Calculated properties

When a Br-on-Te substitution (site 2 of 5) in SnGeSb2Te5 (space group Cm, #8) (substitution level 1/20) is calculated with PET-OMat-S (machine-learned potential), the substitution energy is -0.9 eV.
We ran LDA on TlBiSeTe(11-20) surface (space group R3m, #160) (film thickness 4.3 Å) and found that its electron affinity is 3.9 eV.
We ran PBEsol on AlGaZnO4 (space group Cm, #8) and found that its volume is 10 Å³/atom.
We ran PBE on Li9Al4(110) surface (space group P-1, #2) (film thickness 13.0 Å) and found that its work function is 3.7 eV.
We ran HSE06@PBE on the (11-20) surface of ferroelectric LiNbO3 (space group R3c) (7.7 Å film) and found that its calculated smallest direct gap is 4.825 eV. Experiment gives bulk LiNbO3 (R3c) a smallest direct gap of 4.0 eV (single crystal, 298 K, direct transition).
When InGaAl3As5(11-20) surface (space group R3m, #160) (film thickness 4.1 Å) is calculated with LDA (remark: doubtful: it includes the strain energy of another functional's geometry), the surface energy is 0.7 J/m2.
We ran PET-OMAD-S (machine-learned potential) on Bi2Sb6SeSTe10 (space group Pm, #6) (remark: doubtful: it includes the strain energy of another functional's geometry) and found that its energy of mixing from BiSb3SeTe5 and BiSb3STe5 in the R3m structure is 0.943 meV/atom.
We ran PBE+D3(BJ) on a neutral Ca monovacancy in Ca6SnGeO2 (space group Fm-3m, #225) (vs. pure elements, 30 atoms/cell) (remark: doubtful: it includes the strain energy of another functional's geometry) and found that its formation energy is 2.4 eV.
When a neutral Ru monovacancy in FeSi-type RuGe (32-atom cell, Ge-rich growth conditions) is calculated with AM05 (remark: doubtful: it includes the strain energy of another functional's geometry), the formation energy is 0.4 eV.
When LuAsS4 (space group I41/amd, #141) is calculated with SevenNet-0 (machine-learned potential), the bulk modulus is 41 GPa.
We ran PBEsol on In2Ga2AlAs4P (space group Cm) and found that its hole mass (harmonic mean over directions) is 0.087 m_e and its energy of mixing from In2Ga2AlP5 and In2Ga2AlAs5 in the Cm structure is 7.249 meV/atom.
When TiRuO4(110) surface (space group I41md, #109) (film thickness 4.6 Å) is calculated with PW91, the electron affinity is 6.3 eV.
When Se substituting for Te in HgTe (space group F-43m) (1 in 16) is calculated with rev-vdW-DF2, the substitution energy is 0.1 eV.
We ran LDA on the (101) surface of Co2B (space group I4/mcm) (6.4 Å film) (remark: doubtful: it includes the strain energy of another functional's geometry) and found that its surface energy is 3.4 J/m2.
We ran r²SCAN+D3(BJ) on La4N2S3 (space group Pnnm, #58) and found that its formation energy is -2.3 eV/atom.
We ran PBEsol on the (111) surface of tellurium (Te) (space group Pm-3m, #221) (film thickness 3.6 Å) and found that its mean distance to the nearest neighbour is 2.817 Å, its distance between the film's outermost nuclei is 1.148 Å and its shortest distance between two atoms is 2.817 Å.
We ran PBE on Hf4Ti2SiGeO16 (space group Pmmm, #47) and found that its density is 7.117 g/cm³, its mean distance to the nearest neighbour is 1.935 Å, its lattice constant a is 6.188 Å, its lattice constant b is 6.596 Å, its lattice constant c is 6.667 Å and its mean distance from Ti to its 6 nearest neighbours is 2.007 Å.
When a Mg-on-In substitution (next to 4 As) in In2Ga2As3Sb (space group R3m, #160) (substitution level 1/8) is calculated with PBEsol (remark: doubtful), the substitution energy is -0.1 eV.
We ran LDA on the (100) surface of FeCoNi (space group Imm2) (4.8 Å film) and found that its surface energy is 3.0 J/m2.
When a freestanding sheet of HfSSe (space group C2/m, #12) (layer count 3) is calculated with r²SCAN+D3(BJ), the cleavage energy is 0.3 J/m2.
When an Ag-on-Cu substitution in BaLaCuBO5 (space group P4bm, #100) (substitution level 1/4) is calculated with PBE (remark: doubtful: it includes the strain energy of another functional's geometry), the substitution energy is 1.2 eV.
We ran WC on a sheet of CdCl2 (space group R-3m) (1 layer) and found that its calculated smallest direct gap is 3.860 eV. In experiments on bulk CdCl2 (R-3m), the band gap is 6.4 eV (single crystal, near-normal-incidence reflectance).
When a Mn-on-Ru substitution in TaRuSb (space group F-43m, #216) (substitution level 1/8) is calculated with r2SCAN, the calculated gap between filled and empty levels is 0.000 eV.
When a sheet of Sn2MgO3 (space group Cmme) (1 layer) is calculated with LDA, the calculated band gap is 2.1 eV.